Simulation summary

| Crystal | Space group | Case | Method | Average volume per atom [A^3/atom] | experiment |
|---|---|---|---|---|---|
| stannic sulfide (SnS2) | I-42d, no. 122 | - | HSE | 30 | - |
| Mg2TiGeO6 | Amm2, no. 38 | periodic 2/2 multilayer | rigid-ion Morse (force field) | 10 | - |
| WIr2Pt2 | P4/m | 1 + 1 superlattice | PET-OMat-S (machine-learned potential) | 15 | - |
| Pd2AlGa | P4/mmm, no. 123 | periodic 1/1 multilayer | DFT-LDA | 14 | - |
| TiNbIr2SiGe | P3m1, no. 156 | periodic 1/1 multilayer | GGA-PBEsol | 15 | - |
| V2SnSb | Pmmm, no. 47 | periodic 1/1 multilayer | SevenNet-l3i5 (machine-learned potential) | 20 | - |
| Mg2ScN | R-3m, no. 166 | - | PET-MAD-S 1.6 (machine-learned potential) | 17 | - |
| Be4CoAl | F-43m, no. 216 | - | r²SCAN | 9 | - |
| AgInSeS | R-3m, no. 166 | periodic 2/2 multilayer | HSE | 21 | - |
| Mg3Cd3SeSTe4 | Cm, no. 8 | periodic 1/1 multilayer | GGA-PBEsol | 30 | - |
| B2 IrAl | Pm-3m, no. 221 | - | GGA-PBEsol | 13 | - |
| CeSnO4 | R-3m | 1 + 1 superlattice | r²SCAN | 12 | - |
| LaPdGa2 | Cmcm | - | PET-MAD-S 1.6 (machine-learned potential) | 21 | - |
| Pt2SnGeO2 | Pc, no. 7 | periodic 2/2 multilayer | HSE | 15 | - |
| W2RhAg | P4/mmm, no. 123 | - | GGA-PBEsol | 15 | - |
| Sn3Ge3S2Se2Te2 | Pmn21, no. 31 | periodic 2/2 multilayer | r²SCAN | 27 | - |
| ZrVPt4Ga2 | P-6m2, no. 187 | periodic 1/1 multilayer | GGA-PBEsol | 16 | - |
| RbScSe2 | R3m | - | r²SCAN | 28 | - |
| NaRhSe2 | R-3m, no. 166 | - | r²SCAN | 20 | - |
| barium diazenide (BaN2) | C2/c, no. 15 | - | r²SCAN | 18 | volume = 18.37 Å³/atom (295 K, diffraction) |
| CaLaCu2Si4 | Amm2, no. 38 | - | HSE | 18 | - |
| Cu5Pt5InPb | Pmmm, no. 47 | periodic 1/1 multilayer | r²SCAN | 15 | - |
| ScRh2NiC | P4/mmm, no. 123 | - | GGA-PBEsol | 13 | - |
| Li2TaNbO4 | P-3m1, no. 164 | periodic 2/2 multilayer | r²SCAN | 9 | - |